With r²SCAN+SOC, we obtain for Cd4 S5 Sn1 (I4/mmm, No. 139) a formation energy of -0.66 eV/atom.
With PBE0, we obtain for Bi1 Ga1 S3 (P2₁/m, No. 11) a calculated smallest direct gap of 3.183 eV.
With GGA-PBEsol, we obtain for Cd1 H6 Ru1 Sr1 (Cm, No. 8) (remark: doubtful: it relaxed to a cell whose proportions differ from the given one's by over 8%; without LO-TO splitting) a highest zone-center phonon of 1854 cm-1.
Calculations on Au1 Cd1 Ni1 Sr1 (R3m, No. 160) (+4.5% biaxial strain in (11-20), no Poisson relaxation) with TASK yield a calculated band gap of 0.00 eV.
With r²SCAN+SOC, we obtain for Ir2CuZn4 (Cmmm) a volume of 14.5 Å³/atom.
Calculations on Al1 B4 P4 Sb1 (I-4, No. 82) with PET-OMAD-S (machine-learned potential) yield a volume of 14.2 Å³/atom.
Calculations on cubic CdS (F-43m, No. 216) (uniaxially strained by -0.5% along [001]) with PBEsol on HSE06 bands + spin-orbit coupling yield an electron mobility at 300 K (mean over directions) of 417.9 cm²/(V s), an electron mobility at 300 K (along the stress) of 416.8 cm²/(V s), an electron mobility at 300 K (across the stress, on average) of 418.5 cm²/(V s), a hole mobility at 300 K (mean over directions) of 29.93 cm²/(V s), a hole mobility at 300 K (along the stress) of 31.17 cm²/(V s) and a hole mobility at 300 K (across the stress, on average) of 29.30 cm²/(V s). Experimentally, unstrained CdS (sphalerite, F-43m) has an electron mobility of 20 cm²/(V s). Experimentally, unstrained CdS (wurtzite, P63mc) has a hole mobility of 48 cm²/(V s).
Calculations on Bi2Se3 (P21/m) (-4.5% biaxial strain in the (100) plane, other dimensions held) with GGA-PBEsol (remark: without LO-TO splitting) yield a highest zone-center phonon of 187 cm-1. Experiment gives unstrained Bi2Se3 (R-3m) a highest zone-centre phonon of 173 cm⁻¹ (Raman).
Calculations on Ca1 Mo1 Se4 (I4₁/a, No. 88) with GGA-PBEsol yield a bulk modulus of 37 GPa.
Calculations on Cs2 O8 Pb1 Se2 (R-3m, No. 166) with GGA-PBEsol yield a bulk modulus of 33 GPa.
Calculations on O1 Sb2 Sr4 (I4mm, No. 107) (+2% [001] uniaxial strain, lateral dimensions fixed) with r²SCAN yield a lowest optical phonon at the zone centre (negative if imaginary) of 67.93 cm⁻¹, a mean electronic relative permittivity of 7.127 and a long-wavelength refractive index (mean over directions) of 2.670.
Calculations on Ag5 Sr1 (P6/mmm, No. 191) (under biaxial strain of -3% in the (11-20) plane) with HSE yield a calculated band gap of 0.00 eV.